Simulation summary

LiRhIn2 (space group Fm-3m, #225) by r2SCAN → phonon-limited resistivity at 300 K along the best direction in r2SCAN 8.74 μΩ cm, ratio of the highest to the lowest resistivity by direction in r2SCAN 1, phonon-limited resistivity at 77 K by Ziman's formula in r2SCAN 1.69 μΩ cm, rise of the phonon-limited resistivity with temperature at 300 K in r2SCAN 0.352 % per K, Drude lifetime of the electrons at 300 K in r2SCAN 11.0 fs, plasma energy in r2SCAN 7.15 eV
LiCa3RuO6 (space group R-3c, #167) by r2SCAN → volume 11.9 Å³ per atom
palladous chloride (space group C2/m, #12) by HSE06 → theoretical band gap 2.21 eV
LuCo2Be3 (space group P6/mmm, #191) by r2SCAN → formation energy -0.18 eV per atom
Hf2Mo3Zn (space group R-3m) by r2SCAN → volume 17.4 Å³ per atom
1212-type TlBa2YCu2O7 by r²SCAN+rVV10 → net magnetic moment 0.00 μB per atom
Na2TiSe2S (space group Imm2) by the Bethe-Salpeter equation (on r²SCAN's bands) → binding energy of the lowest singlet exciton by the Bethe-Salpeter equation 0.523 eV, height of the first bright exciton above the lowest singlet 0.000 meV, separation of the lowest singlet from the first that isn't dark 0.000 meV, total oscillator strength of the first bright exciton 1.64 per nm³, best-polarised oscillator strength of the first bright exciton 4.9 per nm³, height of the lowest singlet exciton above the lowest triplet 72.5 meV
TiCo2Be (space group Fm-3m, #225) by r2SCAN → density 6.82 g/cm³, energy above competing phases -44 meV/atom, cohesive energy 4.83 eV/atom, states at Fermi level 0.08 per eV per atom
Be(N3)Cl (space group P2/c, #13) by r²SCAN+rVV10 → density 1.99 g/cm³, cohesive energy 4.37 eV/atom
SrPb2S3 (space group P-3m1) by r2SCAN → hole mass in the heaviest direction 0.49 mₑ, holes' distance to the next band at their edge 1.26 eV, electrons' least distance to the next band, among the states near their edge 1.32 eV, holes' least distance to the next band, among the states near their edge 1.03 eV, distance from the electrons' edge to the other spin's 0.00 eV, distance from the holes' edge to the other spin's 0.00 eV
Rb4BaCaAg2 (space group P3m1) by r²SCAN+rVV10 → volume 60.3 Å³ per atom
Ba2OBr2 (space group P-3m1) by HSE06 → theoretical band gap 4.25 eV
CaLuNi2Ge4 (space group Amm2) by r2SCAN → net magnetic moment 0.00 μB per atom
lanthanum oxyselenide (space group I4/mmm, #139) by r2SCAN → net magnetic moment 0.00 μB per atom
magnesium aluminium oxide spinel (space group Fd-3m, #227) by HSE06 → formation energy -3.10 eV per atom [observed: formation enthalpy = -2300.3 kJ/mol (spinel, 298 K, internally consistent dataset, optimised value)]
K2HgSn (space group Cmcm) by r²SCAN with spin-orbit coupling → band gap by r2SCAN with spin-orbit coupling 0.10 eV, topological band gap by r2SCAN 0.00 eV
Tl3Sb (space group I4/mmm, #139) by r2SCAN → density 10.00 g/cm³, states at Fermi level 0.408 per eV per atom
Na4Ga3Ge3O12Cl sodalite by r2SCAN → volume 16.5 Å³ per atom
CaMg5Sb4 (space group P-3m1, #164) by HSE06 → theoretical least direct gap 1.91 eV
spinel cadmium aluminum selenide by r2SCAN → least direct gap in r2SCAN, from whose bands the model starts 2.10 eV [observed: CdAl2Se4 (I-4): band gap = 3.07 eV (single crystal, 85 K, transmittance and reflectance)]
Hg2GeS4 (space group I-4, #82) by HSE06 → theoretical band gap 2.01 eV
Na2SrHgSb2 (space group Pmc21, #26) by HSE06 → theoretical band gap 0.24 eV
Na4BaSb2 (space group R-3m, #166), element: Ba by PBEsol, harmonic → frequency of the lowest optical phonon at the zone's centre by PBEsol (negative if imaginary) 58 cm⁻¹, highest phonon at Γ without the LO shift by PBEsol 198 cm⁻¹, lowest phonon among the waves that double the cell (negative if imaginary) by PBEsol -8 cm⁻¹, most imaginary phonon (negative, or 0 if there is none) by PBEsol -15 cm⁻¹, top of the phonon spectrum by PBEsol 207 cm⁻¹
Rb2KTbF6 (space group R3, #146) by PBEsol → largest longitudinal piezoelectric stress coefficient 0.83 C/m², largest longitudinal piezoelectric strain coefficient 50.6 pC/N, largest longitudinal piezoelectric voltage coefficient 346.5 mV m/N, largest piezoelectric shear coefficient 47.0 pC/N, hydrostatic piezoelectric coefficient 26.9 pC/N, largest coupling of a longitudinal thickness vibration 20.1 %